Zr2CO in No. 166 (+0.5% axial strain in the [0001] direction) was studied in HISS+SOC, where its computed electronic band gap equals 0.00 eV. Within r2SCAN, ZrRuSe in No. 216 (at the lattice parameters of ZrRuTe) (remark: without LO-TO splitting) is found to have a highest Γ-point phonon frequency of 172 1/cm. lanthanum scandate (LaScO3) in No. 187 was studied in HSE06, where its computed electronic band gap equals 2.92 eV. In experiments on LaScO3 (Pnma), the band gap is 6.0 eV (onset of optical conductivity). Within r2SCAN, PtIn6 in No. 123 is found to have a volume per atom of 24.5 Å³ per atom. Rh3Si2 in C2/m was studied in r2SCAN, where its mean density of states in a window of roughly ±0.4 eV centred on EF equals 0.237 states/eV per atom and its highest zone-center phonon frequency of the computed cell equals 432.5 1/cm. WCo3Al2 in No. 123 (under biaxial strain of -1.5% in the (001) plane) was studied in AM05, where its volume per atom equals 11.4 Å³ per atom. Within PBEsol, Ta3Mo3Pt2 in No. 155 is found to have a mean density of states in a window of roughly ±0.4 eV centred on EF of 1.004 states/eV per atom, a G_VRH of 108.7 GPa, a Young's modulus E in the Hill approximation of 286.8 GPa, a highest zone-center phonon frequency of the computed cell of 270.7 1/cm, a νH of 0.319 and a speed of sound (longitudinal, polycrystalline) of 5.093 km s⁻¹. CuAg2SnTe4 in No. 121 was studied in TM, where its mean density of states in a window of roughly ±0.2 eV centred on EF equals 0.490 states/eV per atom. In2GaPSb2 in No. 119 was studied in PBEsol, where its elastic stiffness constant C44 equals 34.40 GPa, its νH equals 0.281, its empirically predicted hardness HV equals 4.038 GPa, its speed of sound (longitudinal, polycrystalline) equals 4.029 km s⁻¹, its polycrystalline transverse sound velocity equals 2.224 km s⁻¹ and its Debye temperature from elastic constants equals 239.1 K. Within PET-OMAD-S (machine-learned potential), gamma-germanium nitride (+2% axial strain in the [001] direction) is found to have a lowest zone-centre optic mode frequency (negative when imaginary) of 141.4 1/cm. Mg6S3OSe2 in No. 1 was studied in r2SCAN, where its harmonic mean of the directional hole effective masses equals 1.065 m0, its highest zone-center phonon frequency of the computed cell equals 436.1 1/cm and its alloy formation enthalpy from the Cc parent compounds Mg3S2Se and Mg3O2Se equals 31.62 meV per atom. CuAu-type NbIr (under biaxial strain of +0.8% in the (110) plane) was studied in HSE06, where its computed electronic band gap equals 0.00 eV. As measured, unstrained NbIr (phase not stated) has a band gap of 0 eV (a metal, no gap). Cs2KRhF6 in No. 225 was studied in r2SCAN, where its ΔEf equals -2.66 eV per atom. Within LDA, Fe5Sn in No. 65 is found to have a mean density of states in a window of roughly ±0.2 eV centred on EF of 1.079 states/eV per atom, a spin polarization around the Fermi energy of -33.32 % and a maximum atom-resolved spin moment of 2.469 μ_B. La2AsTe in R-3m (-0.5% biaxial strain in the (11-20) plane) was studied in HSE06, where its volume per atom equals 31.3 Å³ per atom. Pd2SiGe2 in No. 8 was studied in PBEsol, where its lowest zone-centre optic mode frequency (negative when imaginary) equals 48.10 1/cm.